| formula | symmetry | system | functional | remark | result | measured |
|---|---|---|---|---|---|---|
| palladium ditelluride (PdTe$_2$) | P-3m1, no. 164 | at 1.5 GPa | DFT-PBE | - | lowest q = 0 optical phonon frequency ν$_{opt}$ (minus sign if imaginary) 74.04 cm⁻¹ | - |
| Hg$_8$S$_2$Se$_3$Te$_3$ | Pm, no. 6 | - | DFT-PBEsol | - | heat of formation -0.23 eV/atom | - |
| GeC$_5$ | P3m1, no. 156 | +2.4% (0001) biaxial strain, out-of-plane dimension fixed | GFN1-xTB (tight binding) | doubtful | average electron effective mass 0.77 m0 | - |
| ReMoO$_6$ | - | freestanding sheet | DFT-PBE | - | electronic density of states near the Fermi level (within about 0.2 eV) 0.207 states/eV per atom | - |
| Ge$_2$N$_2$O | Cmc2$_1$, no. 36 | -1.2% isotropic strain within the (100) plane | DFT-PBE | - | atomic volume 14.1 Å3/atom | unstrained Ge2N2O (Cmc21): volume = 13.68 Å³/atom (diffraction) |
| Ta$_3$NbC$_4$ | P2/c, no. 13 | - | DFT-r2SCAN | doubtful: it includes the strain energy of another functional's geometry | heat of formation -0.72 eV/atom | - |
| Al$_4$P$_2$AsSb | Pmm2, no. 25 | -2% isotropic strain within the (010) plane | DFT-PBEsol | doubtful: the gap is so narrow that the bands may be inverted | hole effective mass (harmonic mean over directions) 0.358 m0 | - |
| Bi$_2$SbTe$_3$ | P-3m1, no. 164 | - | r2SCAN+rVV10 | - | calculated E$_g$ 0.00 eV | - |
| GaB5N3P3 | P-6m2 | at 1.5 GPa | rev-vdW-DF2 | - | lattice parameter a 3.026 Å; lattice parameter c 19.11 Å; crystal density 2.835 g/cm3; mean nearest-neighbor separation 1.750 Å; shortest Ga–X distance (X in the first shell) 1.747 Å; distance from Ga to its farthest first-shell neighbor 1.747 Å | - |
| CsYCdSe$_3$ | Cmcm, no. 63 | +2.4% shear, axes [010] and [001] | DFT (LDA) | doubtful | average electron effective mass 0.53 m0 | - |
| BaCaNb2O6 | P4/mmm | - | DFT-PBE | - | crystal density 5.652 g/cm3; mean nearest-neighbor separation 2.200 Å; lattice parameter a 5.766 Å; lattice parameter c 4.059 Å; mean bond length between the Nb site and its 6 nearest neighbours 2.036 Å | - |
| B5AlSb6 | P3m1 | - | PET-OMAD-S (machine-learned potential) | without LO-TO splitting | highest optical phonon frequency at Γ 593 cm⁻¹ | - |
| hexagonal ReW3Se8 | P-6m2 | - | DFT-r2SCAN | - | net magnetic moment μ 0.08 μB per atom | - |
| manganese nickel nitride (Mn$_3$NiN) | Pm-3m, no. 221 | -0.75% uniaxial deformation along [001] | SevenNet-l3i5 (machine-learned potential) | - | atomic volume 11.3 Å3/atom | unstrained Mn3NiN (Pm-3m): volume = 11.74 Å³/atom (diffraction) |
| LiAg3 | Pm-3m | - | DFT-PBEsol | - | atomic volume 16.0 Å3/atom | - |
| Ba$_2$ZrSnO$_6$ | P4/mmm, no. 123 | P4/mmm configuration, 33% heteroatomic pairs | SCAN | doubtful: it includes the strain energy of another functional's geometry | relative energy E$_{rel}$ (reference: I4/m ordering) 16.08 meV/atom | - |
| HfMoN$_2$ | P-6m2, no. 187 | +2% (0001) biaxial strain, out-of-plane dimension fixed | BLYP | - | calculated E$_g$ 0.00 eV | - |
| HfNbCN | R3m, no. 160 | -0.5% uniaxial deformation along [0001] | DFT-PBE | - | avg. transverse strain ε$_T$ 0.130 % | - |
| PbSi$_5$C$_6$ | P3m1, no. 156 | -0.8% isotropic strain within the (10-10) plane | DFT-PBEsol | - | lattice parameter c 15.63 Å; crystal density 5.134 g/cm3; mean nearest-neighbor separation 1.891 Å; shortest C–X distance (X in the first shell) 1.819 Å; distance from C to its farthest first-shell neighbor 1.933 Å; relative change in the (10-10) interplanar spacing 0.322 % | - |
| Cu$_4$OCl$_2$ | I4/mmm, no. 139 | at 6 GPa | DFT-PBEsol | - | ΔV/V$_0$ -6.741 % | - |
| MgFeF$_4$ | Cmmm, no. 65 | -1.5% uniaxial deformation along [001] | PET-OMat-S (machine-learned potential) | - | lowest q = 0 optical phonon frequency ν$_{opt}$ (minus sign if imaginary) 50.43 cm⁻¹ | - |
| galena (lead sulfide) | Fm-3m, no. 225 | - | DFT-PBE | without LO-TO splitting | highest optical phonon frequency at Γ 45 cm⁻¹ | highest zone-centre phonon = 65 cm⁻¹ (at 300 K) |
| Zr$_2$Ti$_2$VN$_5$ | R-3m, no. 166 | - | SevenNet-0 (machine-learned potential) | - | heat of formation -1.51 eV/atom | - |
| YScAl$_2$O$_6$ | P-3m1, no. 164 | +1.2% isotropic strain within the (10-10) plane | DFT-r2SCAN | - | lattice parameter c 11.62 Å; crystal density 4.212 g/cm3; mean nearest-neighbor separation 1.928 Å; shortest Y–X distance (X in the first shell) 2.227 Å; distance from Y to its farthest first-shell neighbor 2.236 Å; relative change in the (10-10) interplanar spacing -1.149 % | - |